formula & symmetry & system & functional & remark & result & lab value \\
\hline
MgHgSe2 & Pm & +1% biaxial strain in the (001) plane & HSE06@PBE & - & calculated band gap 1.32 eV & - \\
SnSi$_4$C$_5$ & P3m1 & -1.2% (0001) biaxial strain & PET-OMat-S (machine-learned potential) & without LO-TO splitting & highest zone-center phonon frequency 911 cm-1 & - \\
NiPS$_3$ (nickel phosphorus trisulfide) & C2/m & +3% uniaxial strain parallel to [100] & DFT (PBE) & not the ground state & calculated band gap 0.00 eV & unstrained NiPS3 (monoclinic layered, C2/m): band gap = 1.8 eV (single crystal, spectroscopic ellipsometry) \\
Cs$_2$Ca$_2$Cl$_5$Br & Cmmm & - & DFT (r2SCAN) & - & calculated band gap 5.80 eV & - \\